Computed values

Compound & Symmetry & Case & Functional & Remark & Result & measured \\
\hline
K4CdBr6 & R-3c, #167 & - & HSE06 & - & calculated largest energy gap near the Fermi level 4.484 eV; calculated HOMO-LUMO energy gap ΔEHL 4.484 eV & - \\
TeO3 & R-3c, #167 & B(Te), substitution level 1/8 & HSE06 & - & calculated largest energy gap near the Fermi level 1.543 eV; calculated HOMO-LUMO energy gap ΔEHL 1.543 eV; net μ_spin per cell 1 μ_B; highest spin magnetic moment among all atomic sites 0.460 μ_B & undoped TeO3 (R-3c): optical gap 3.1 eV (at an unstated temperature, by diffuse reflectance) \\
In7GaSe5S3 & P3m1 & - & DD-r²SCANH & - & calculated largest energy gap near the Fermi level 1.470 eV; calculated HOMO-LUMO energy gap ΔEHL 1.470 eV & - \\
CdAs2 & I4122, #98 & Mn(Cd), substitution level 1/16 & HSE06 & - & calculated largest energy gap near the Fermi level 1.028 eV; calculated HOMO-LUMO energy gap ΔEHL 1.028 eV; net μ_spin per cell 5 μ_B; highest spin magnetic moment among all atomic sites 4.474 μ_B & undoped CdAs2 (I4122): band gap 1.0 eV (approximate value, crystalline) \\
orthorhombic LaTaO4 & - & Mo(La), substitution level 1/4 & r2SCAN & - & calculated largest energy gap near the Fermi level 2.147 eV; calculated HOMO-LUMO energy gap ΔEHL 1.061 eV & - \\
Bi2Sb2SeTe5 & C2/m, #12 & neutral F(i), 30-atom supercell & SOGGA11 & - & calculated largest energy gap near the Fermi level 0.209 eV; calculated HOMO-LUMO energy gap ΔEHL 0.000 eV & - \\
Ba2AuP & R3m, #160 & S(P), substitution level 1/7 & DD-RSH-CAM & - & calculated largest energy gap near the Fermi level 1.002 eV; net μ_spin per cell 1 μ_B; highest spin magnetic moment among all atomic sites 0.018 μ_B & - \\
Ag2CdZn3Ga2S8 & P1 & B substituting for Zn (site 3 of 3), 1 in 6 & r2SCAN & - & calculated largest energy gap near the Fermi level 1.768 eV; calculated HOMO-LUMO energy gap ΔEHL 0.000 eV & - \\
Cd4SeTe3 & Amm2, #38 & - & r2SCAN & - & calculated largest energy gap near the Fermi level 0.829 eV; calculated HOMO-LUMO energy gap ΔEHL 0.829 eV & - \\
BaCaCdAs2 & Cmc21, #36 & La(Ba), substitution level 1/6 & vdW-DF-C09 & - & calculated largest energy gap near the Fermi level 0.700 eV; calculated HOMO-LUMO energy gap ΔEHL 0.000 eV & - \\
Ge5Si & C2, #5 & - & DD-r²SCANH & - & calculated largest energy gap near the Fermi level 1.008 eV; calculated HOMO-LUMO energy gap ΔEHL 1.008 eV & - \\
Cd8SeTe7 & R3m, #160 & neutral V(Te) (site 7 of 7), 48-atom supercell & M05 & - & calculated largest energy gap near the Fermi level 2.160 eV; calculated HOMO-LUMO energy gap ΔEHL 2.160 eV & - \\
ScTlIn2Cl6 & R3, #146 & - & PBEsol & - & calculated largest energy gap near the Fermi level 2.753 eV; calculated HOMO-LUMO energy gap ΔEHL 2.753 eV & - \\
Sr3GeN3 & R-3, #148 & - & r2SCAN & - & calculated largest energy gap near the Fermi level 0.668 eV; calculated HOMO-LUMO energy gap ΔEHL 0.424 eV & - \\
Hg3ZnS4 & P-43m, #215 & Cd(Zn), substitution level 1/4 & HSE06 & - & calculated largest energy gap near the Fermi level 0.972 eV; calculated HOMO-LUMO energy gap ΔEHL 0.972 eV & - \\
RbLuO2 & P63/mmc, #194 & neutral V(O), 32-atom supercell & r2SCAN & - & calculated largest energy gap near the Fermi level 2.499 eV; calculated HOMO-LUMO energy gap ΔEHL 0.969 eV & - \\
GaAl2Sb3 & P2, #3 & neutral V(Ga), 24-atom supercell & SCAN & - & calculated largest energy gap near the Fermi level 0.483 eV; calculated HOMO-LUMO energy gap ΔEHL 0.000 eV & - \\
NaH4AsO5 & P21/m, #11 & N(O) (next to 1 As and 3 H), x_N = 10% & HISS & doubtful & calculated largest energy gap near the Fermi level 3.613 eV & - \\
Mo5Se8Te2 & - & neutral V(Se) (site 7 of 8) in a sheet, 30-atom supercell & r2SCAN & - & calculated largest energy gap near the Fermi level 0.869 eV; calculated HOMO-LUMO energy gap ΔEHL 0.869 eV & - \\
βII-Li2MnSiO4 & - & Fe(Mn), substitution level 1/4 & RS-DDH & doubtful & calculated largest energy gap near the Fermi level 4.818 eV & - \\
perovskite CaTiO3 & Pnma, #62 & - & HSE06 & - & calculated largest energy gap near the Fermi level 3.918 eV; calculated HOMO-LUMO energy gap ΔEHL 3.918 eV & band gap 3.4 eV (ceramic, approximate) \\
In3Ga4AlAs8 & Amm2, #38 & - & evGW@r²SCAN & - & calculated largest energy gap near the Fermi level 1.039 eV; calculated HOMO-LUMO energy gap ΔEHL 1.039 eV & - \\
In2GaAlP4 & Pm, #6 & As(P) (site 3 of 8), substitution level 1/16 & r²SCAN+rVV10 & - & calculated largest energy gap near the Fermi level 1.631 eV; calculated HOMO-LUMO energy gap ΔEHL 1.631 eV & undoped Al0.25Ga0.25In0.5P (alloy, F-43m): band gap 2.25 eV (disordered alloy, at direct-indirect crossover composition) \\
Ga3P2As & P3m1, #156 & Sn(Ga) (site 2 of 6), substitution level 1/24 & HSE06 & doubtful & calculated largest energy gap near the Fermi level 1.096 eV; net μ_spin per cell 0.000 μ_B; highest spin magnetic moment among all atomic sites 0.000 μ_B & - \\
CuAu-type CuInS2 & - & Pt(Cu), substitution level 1/8 & LDA & - & calculated largest energy gap near the Fermi level 0.471 eV; calculated HOMO-LUMO energy gap ΔEHL 0.000 eV & undoped CuInS2 (chalcopyrite): band gap 1.5 eV (direct, rounded value) \\
AlBN2 & Imm2, #44 & - & TASK & - & calculated largest energy gap near the Fermi level 3.689 eV; calculated HOMO-LUMO energy gap ΔEHL 3.689 eV & - \\
GeCu2O4 & C2/c, #15 & B(Ge), substitution level 1/4 & r²SCAN+rVV10 & - & calculated largest energy gap near the Fermi level 0.575 eV; calculated HOMO-LUMO energy gap ΔEHL 0.000 eV & - \\
MgGaAlSe2Te2 & P1, #1 & S(Se) (site 2 of 2), x_S = 25% & r²SCAN+D3(BJ)+SOC & - & calculated largest energy gap near the Fermi level 2.160 eV; calculated HOMO-LUMO energy gap ΔEHL 2.160 eV & - \\
CsLaTe2 & R-3m, #166 & neutral V(Te), 28-atom supercell & PBEsol & doubtful: the moment doesn't fit the electron count, so bands are partly filled on this k-mesh & calculated largest energy gap near the Fermi level 1.402 eV; calculated HOMO-LUMO energy gap ΔEHL 0.000 eV & - \\
In2GaAl3Sb6 & Pmm2, #25 & - & mTASK & - & calculated largest energy gap near the Fermi level 1.369 eV; calculated HOMO-LUMO energy gap ΔEHL 1.369 eV & - \\
Sn7ZnO8 & Amm2 & Pb substituting for Sn (site 2 of 5), 1 in 14 & HSE06+D3(BJ) & - & calculated largest energy gap near the Fermi level 1.245 eV; calculated HOMO-LUMO energy gap ΔEHL 1.245 eV & - \\
zinc-blende GaSb & F-43m, #216 & - & HISS & - & calculated largest energy gap near the Fermi level 1.238 eV; calculated HOMO-LUMO energy gap ΔEHL 1.238 eV & band gap 0.68 eV (sphalerite, 298 K) \\